Calculated properties

r²SCAN predicts that a Br dopant on a S site (BrS) in Cd₃SSeTe [P6₃mc, No. 186] (1 in 6) has a unit cell dimension a of 4.427 Å, a lattice constant c of 21.49 Å, a mean dopant-site bond length (CN = 4) of 2.955 Å and a volume change per atom of 2.405 %.
HSE gives NaLi₂LaP₂ [P3̄m1, No. 164] a unit cell dimension a of 4.309 Å, a lattice constant c of 7.090 Å, a mass per unit volume of 3.462 g cm⁻³, an average nearest-neighbor distance ⟨d_NN⟩ of 2.680 Å and a minimum distance between any two atoms of 2.574 Å.
r²SCAN predicts that Ru₃IrCo₃ [P3m1, No. 156] has a unit cell dimension a of 2.657 Å and a lattice constant c of 28.93 Å.
HSE predicts that Ba₂AgO₂F [R3̄m, No. 166] has a unit cell dimension a of 4.155 Å, a lattice constant c of 27.50 Å, a mass per unit volume of 5.252 g cm⁻³, an average nearest-neighbor distance ⟨d_NN⟩ of 2.354 Å and a mean bond length at the Ag site for 2-fold coordination of 2.033 Å.
r2SCAN+rVV10 gives a Ga dopant on a Pt site (GaPt) (next to 5 Se and 1 Te) in Ti₂Pt₂Se₇Te [Pm, No. 6] (1 in 4) a unit cell dimension a of 6.348 Å, a unit-cell parameter b of 3.670 Å, a lattice constant c of 11.60 Å, a mean dopant-site bond length (CN = 6) of 2.589 Å and a volume change per atom of -0.280 %.
r²SCAN predicts that LaTiSi [P4/nmm, No. 129] has a unit cell dimension a of 4.161 Å, a lattice constant c of 7.882 Å, a mass per unit volume of 5.230 g cm⁻³, an average nearest-neighbor distance ⟨d_NN⟩ of 2.820 Å and a mean bond length at the Ti site for 8-fold coordination of 2.801 Å.
r²SCAN predicts that Ir2PdSn4 [R-3m] has a unit cell dimension a of 4.205 Å, a lattice constant c of 28.25 Å, a mass per unit volume of 11.12 g cm⁻³, an average nearest-neighbor distance ⟨d_NN⟩ of 2.702 Å and a minimum distance between any two atoms of 2.641 Å.
r²SCAN gives zirconium monotelluride [P6̄m2, No. 187] a unit cell dimension a of 3.806 Å and a lattice constant c of 3.868 Å. When ZrTe (P-6m2) is measured, a = 3.76, c = 3.86 Å (diffraction).
r²SCAN gives Ba₂TiMoO₆ [I4/mmm, No. 139] a unit cell dimension a of 5.684 Å and a lattice constant c of 8.026 Å.
r²SCAN gives a Si dopant on a Ga site (SiGa) in Nb₆PdGa [Pm3̄, No. 200] (1 in 4) a unit cell dimension a of 5.163 Å, a mean dopant-site bond length (CN = 12) of 2.821 Å and a volume change per atom of -0.244 %.
HSE06+D3 predicts that RhPoBr [C2/m] has a unit cell dimension a of 13.49 Å, a unit-cell parameter b of 3.796 Å, a lattice constant c of 6.859 Å, a mass per unit volume of 8.463 g cm⁻³, an average nearest-neighbor distance ⟨d_NN⟩ of 2.630 Å and a β angle of the conventional unit cell of 118.9 °.
HSE gives MoInO₄ [P2₁/c, No. 14] a unit cell dimension a of 7.461 Å, a unit-cell parameter b of 5.228 Å and a lattice constant c of 7.483 Å.
GGA-PBEsol predicts that Mn2IrNi3Ga2 [P-4m2] has a unit cell dimension a of 3.824 Å and a lattice constant c of 6.650 Å.
r²SCAN predicts that a Sn dopant on an As site (SnAs) in Y₄AsSb₃ [Cmmm, No. 65] (1 in 4) has a unit cell dimension a of 8.679 Å, a unit-cell parameter b of 12.29 Å, a lattice constant c of 4.343 Å, a mean dopant-site bond length (CN = 6) of 3.089 Å and a volume change per atom of 1.223 %.
r2SCAN+rVV10 gives Mo3VS4Te4 [Imm2] a unit cell dimension a of 3.354 Å, a unit-cell parameter b of 26.73 Å and a lattice constant c of 5.778 Å.
r²SCAN gives V₄Ni₃ [P6/mmm, No. 191] a unit cell dimension a of 4.635 Å, a lattice constant c of 4.480 Å, a mass per unit volume of 7.566 g cm⁻³, an average nearest-neighbor distance ⟨d_NN⟩ of 2.341 Å and a mean bond length at the Ni site for 12-fold coordination of 2.510 Å.
r²SCAN predicts that Ir substituting for W in triclinic CuWO4 [P-1] (1 in 4) (remark: not the ground state) has a unit cell dimension a of 4.641 Å, a unit-cell parameter b of 4.905 Å, a lattice constant c of 5.802 Å, a mean dopant-site bond length (CN = 6) of 1.945 Å and a volume change per atom of -1.718 %.
GGA-PBEsol predicts that molybdenum mononitride [P6₃/mmc, No. 194] has a unit cell dimension a of 2.832 Å and a lattice constant c of 11.30 Å.
r²SCAN predicts that a Zr dopant on a Hf site (ZrHf) in Hf₄Ir₃Cu [I4/mmm, No. 139] (12.5% Zr) has a unit cell dimension a of 4.647 Å, a lattice constant c of 12.96 Å, a mean dopant-site bond length (CN = 14) of 3.044 Å and a volume change per atom of 0.401 %.
r²SCAN predicts that Au₃O₂ [R3̄m, No. 166] has a unit cell dimension a of 6.580 Å, a lattice constant c of 6.602 Å, a mass per unit volume of 12.53 g cm⁻³, an average nearest-neighbor distance ⟨d_NN⟩ of 2.025 Å and a mean bond length at the Au site for 2-fold coordination of 2.025 Å.
r²SCAN predicts that S substituting for O (site 4 of 4) in SrVSi2O7 [Cmcm] (1 in 28) has a unit cell dimension a of 5.374 Å, a unit-cell parameter b of 14.93 Å, a lattice constant c of 7.073 Å, a mean nearest-neighbor distance d_NN of the dopant site of 2.069 Å and a volume change per atom of 4.067 %.
r²SCAN gives V₂W₃N₅ [Cm, No. 8] a unit cell dimension a of 7.389 Å, a unit-cell parameter b of 2.823 Å and a lattice constant c of 9.633 Å.
r²SCAN gives CoPt₃ [Pmmm, No. 47] a unit cell dimension a of 2.715 Å, a unit-cell parameter b of 3.869 Å and a lattice constant c of 5.500 Å.
r2SCAN+rVV10 predicts that a Se dopant on a W site (SeW) in 2H-tungsten ditelluride [P6₃/mmc, No. 194] (25% Se) has a unit cell dimension a of 3.576 Å, a lattice constant c of 14.49 Å, a mean dopant-site bond length (CN = 6) of 3.060 Å and a volume change per atom of 3.029 %.